{"formula": "Bi₂₄ZrSb₇Te₄₈", "sg": "#8", "xc": "r²SCAN+rVV10", "maximum local moment m_max [Bohr magnetons]": 0.44, "magnetization [T]": 0.00, "energy of the lowest non-ferromagnetic order relative to the ferromagnetic state [meV per magnetic atom]": -2}
{"formula": "Fe2Ge", "sg": "P-62m", "xc": "r2SCAN", "maximum local moment m_max [Bohr magnetons]": 2.65, "magnetization [T]": 1.38, "abs(P(E_F)) [%]": 54, "energy of the lowest non-ferromagnetic order relative to the ferromagnetic state [meV per magnetic atom]": 12}
{"formula": "D019 Fe3Ga", "sg": "P63/mmc", "observed": "Fe3Ga (Fm-3m): ordered moment 2.18 μB (for Fe, 298 K, site D)", "xc": "r2SCAN", "maximum local moment m_max [Bohr magnetons]": 2.61, "magnetization [T]": 1.76, "abs(P(E_F)) [%]": 22, "energy of the lowest non-ferromagnetic order relative to the ferromagnetic state [meV per magnetic atom]": 61}
{"formula": "Fe₅O₇", "sg": "#8", "xc": "r²SCAN+U", "maximum local moment m_max [Bohr magnetons]": 3.92, "magnetization [T]": 0.40, "energy of the lowest non-ferromagnetic order relative to the ferromagnetic state [meV per magnetic atom]": -116}
{"formula": "Cs₂TaI₆", "sg": "#225", "xc": "r²SCAN+rVV10", "maximum local moment m_max [Bohr magnetons]": 0.69, "magnetization [T]": 0.03, "energy of the lowest non-ferromagnetic order relative to the ferromagnetic state [meV per magnetic atom]": 5}
{"formula": "Lu16Bi15MoO48", "sg": "R3", "xc": "r2SCAN", "remark": "the magnetic order is undecided", "maximum local moment m_max [Bohr magnetons]": 1.70, "magnetization [T]": 0.03, "energy of the lowest non-ferromagnetic order relative to the ferromagnetic state [meV per magnetic atom]": 0.0}
{"formula": "PtVO₄", "sg": "#109", "xc": "r²SCAN+U", "maximum local moment m_max [Bohr magnetons]": 0.88, "magnetization [T]": 0.00, "energy of the lowest non-ferromagnetic order relative to the ferromagnetic state [meV per magnetic atom]": -4}
{"formula": "Ca₃NdMn₄O₁₂", "sg": "#6", "xc": "r2SCAN", "remark": "4f moments left out", "maximum local moment m_max [Bohr magnetons]": 2.73, "magnetization [T]": 0.71, "abs(P(E_F)) [%]": 100, "energy of the lowest non-ferromagnetic order relative to the ferromagnetic state [meV per magnetic atom]": 6}
{"formula": "pyrochlore Hg₂Ru₂O₇", "xc": "r²SCAN+rVV10", "maximum local moment m_max [Bohr magnetons]": 1.29, "magnetization [T]": 0.00, "energy of the lowest non-ferromagnetic order relative to the ferromagnetic state [meV per magnetic atom]": -121}
{"formula": "FeGa", "sg": "#123", "xc": "r2SCAN", "maximum local moment m_max [Bohr magnetons]": 2.61, "magnetization [T]": 0.00, "abs(P(E_F)) [%]": 0.00, "energy of the lowest non-ferromagnetic order relative to the ferromagnetic state [meV per magnetic atom]": -134}
{"formula": "TbMn₄Si₂", "sg": "#136", "xc": "r2SCAN", "remark": "4f moments left out", "maximum local moment m_max [Bohr magnetons]": 3.44, "magnetization [T]": 0.00, "abs(P(E_F)) [%]": 0.00, "energy of the lowest non-ferromagnetic order relative to the ferromagnetic state [meV per magnetic atom]": -218}
{"formula": "Li3CrO4", "sg": "Pmn21", "xc": "r²SCAN+U", "maximum local moment m_max [Bohr magnetons]": 0.79, "magnetization [T]": 0.14, "energy of the lowest non-ferromagnetic order relative to the ferromagnetic state [meV per magnetic atom]": 1}
{"formula": "WGa₃₁Sb₈As₂₄", "sg": "#160", "xc": "r²SCAN+rVV10", "remark": "the magnetic order is undecided", "maximum local moment m_max [Bohr magnetons]": 0.54, "magnetization [T]": 0.00, "abs(P(E_F)) [%]": 0.00, "energy of the lowest non-ferromagnetic order relative to the ferromagnetic state [meV per magnetic atom]": -2}
{"formula": "NbSe₇F₄₈", "sg": "#148", "xc": "HSE06+D3", "remark": "the magnetic order is undecided", "maximum local moment m_max [Bohr magnetons]": 0.17, "magnetization [T]": 0.01}
{"formula": "BaNiF4", "sg": "Cmc21", "observed": "ordered moment 1.96 μB (for Ni, 4.2 K, powder neutron diffraction)", "xc": "HSE06", "maximum local moment m_max [Bohr magnetons]": 1.74, "magnetization [T]": 0.00, "energy of the lowest non-ferromagnetic order relative to the ferromagnetic state [meV per magnetic atom]": -28}
{"formula": "CaMn₂O₄", "sg": "#57", "observed": "ordered moment 3.6 μB (orthorhombic, for Mn, 4.2 K)", "xc": "r2SCAN", "maximum local moment m_max [Bohr magnetons]": 3.18, "magnetization [T]": 0.00, "energy of the lowest non-ferromagnetic order relative to the ferromagnetic state [meV per magnetic atom]": -61}
{"formula": "Cs₂HgNiCl₆", "sg": "#139", "xc": "r²SCAN+rVV10", "maximum local moment m_max [Bohr magnetons]": 1.54, "magnetization [T]": 0.00, "energy of the lowest non-ferromagnetic order relative to the ferromagnetic state [meV per magnetic atom]": -62}
{"formula": "FePd₂₃Sb₁₂Te₁₂", "sg": "#146", "xc": "r2SCAN", "remark": "the magnetic order is undecided", "maximum local moment m_max [Bohr magnetons]": 3.13, "magnetization [T]": 0.00, "abs(P(E_F)) [%]": 0.00, "energy of the lowest non-ferromagnetic order relative to the ferromagnetic state [meV per magnetic atom]": -4}
{"formula": "Ca₂Co₃O₈", "sg": "#12", "xc": "PBEsol", "remark": "the magnetic order is undecided", "maximum local moment m_max [Bohr magnetons]": 0.66, "magnetization [T]": 0.00, "energy of the lowest non-ferromagnetic order relative to the ferromagnetic state [meV per magnetic atom]": -1}
{"formula": "ZrFeAl", "sg": "#38", "xc": "r2SCAN", "remark": "the magnetic order is undecided", "maximum local moment m_max [Bohr magnetons]": 2.52, "magnetization [T]": 0.12, "abs(P(E_F)) [%]": 21, "energy of the lowest non-ferromagnetic order relative to the ferromagnetic state [meV per magnetic atom]": -13}
{"formula": "Ce5Si3", "sg": "P63/mcm", "xc": "r²SCAN+rVV10", "maximum local moment m_max [Bohr magnetons]": 1.23, "magnetization [T]": 0.42, "abs(P(E_F)) [%]": 66, "energy of the lowest non-ferromagnetic order relative to the ferromagnetic state [meV per magnetic atom]": 31}
{"formula": "La₁₆CoO₁₆Se₃S₈", "sg": "#8", "xc": "r2SCAN", "remark": "the magnetic order is undecided", "maximum local moment m_max [Bohr magnetons]": 1.11, "magnetization [T]": 0.00, "energy of the lowest non-ferromagnetic order relative to the ferromagnetic state [meV per magnetic atom]": -1}
{"formula": "Cr₄Re", "sg": "#87", "xc": "r2SCAN", "maximum local moment m_max [Bohr magnetons]": 1.99, "magnetization [T]": 0.00, "abs(P(E_F)) [%]": 0.00, "energy of the lowest non-ferromagnetic order relative to the ferromagnetic state [meV per magnetic atom]": -157}
{"formula": "ZrTi2S", "sg": "P42/n", "xc": "r2SCAN", "maximum local moment m_max [Bohr magnetons]": 0.36, "magnetization [T]": 0.00, "abs(P(E_F)) [%]": 0.00, "energy of the lowest non-ferromagnetic order relative to the ferromagnetic state [meV per magnetic atom]": -5}
{"formula": "Th₃Mn₂Ge₇", "sg": "#65", "xc": "r2SCAN", "maximum local moment m_max [Bohr magnetons]": 2.59, "magnetization [T]": 0.00, "abs(P(E_F)) [%]": 0.00, "energy of the lowest non-ferromagnetic order relative to the ferromagnetic state [meV per magnetic atom]": -68}
{"formula": "La₂CoO₄", "sg": "#138", "observed": "La2CoO4 (Cmce): ordered moment 2.9 μB (for Co)", "xc": "HSE06", "maximum local moment m_max [Bohr magnetons]": 2.51, "magnetization [T]": 0.00, "energy of the lowest non-ferromagnetic order relative to the ferromagnetic state [meV per magnetic atom]": -67}
{"formula": "Ca₅Cr₃O₁₂", "sg": "#62", "xc": "r2SCAN", "maximum local moment m_max [Bohr magnetons]": 1.11, "magnetization [T]": 0.17, "abs(P(E_F)) [%]": 100, "energy of the lowest non-ferromagnetic order relative to the ferromagnetic state [meV per magnetic atom]": 5}
{"formula": "CrVMoO7", "sg": "P-1", "xc": "r²SCAN+U", "maximum local moment m_max [Bohr magnetons]": 2.34, "magnetization [T]": 0.00, "energy of the lowest non-ferromagnetic order relative to the ferromagnetic state [meV per magnetic atom]": -5}
{"formula": "MgTiMo(PO₄)₃", "sg": "#161", "xc": "r²SCAN+U", "remark": "the magnetic order is undecided", "maximum local moment m_max [Bohr magnetons]": 1.65, "magnetization [T]": 0.16, "energy of the lowest non-ferromagnetic order relative to the ferromagnetic state [meV per magnetic atom]": 0.0}
{"formula": "Nb₃Fe₈Pt", "sg": "#160", "xc": "r2SCAN", "maximum local moment m_max [Bohr magnetons]": 2.55, "magnetization [T]": 1.24, "abs(P(E_F)) [%]": 2, "energy of the lowest non-ferromagnetic order relative to the ferromagnetic state [meV per magnetic atom]": 58}
{"formula": "CrNb8Mo7O32", "sg": "Fmmm", "xc": "r²SCAN+U", "maximum local moment m_max [Bohr magnetons]": 2.43, "magnetization [T]": 0.00, "energy of the lowest non-ferromagnetic order relative to the ferromagnetic state [meV per magnetic atom]": -53}
{"formula": "Ba₁₆FeSc₇Mo₈O₄₈", "sg": "#69", "xc": "r²SCAN+U", "maximum local moment m_max [Bohr magnetons]": 3.49, "magnetization [T]": 0.00, "energy of the lowest non-ferromagnetic order relative to the ferromagnetic state [meV per magnetic atom]": -14}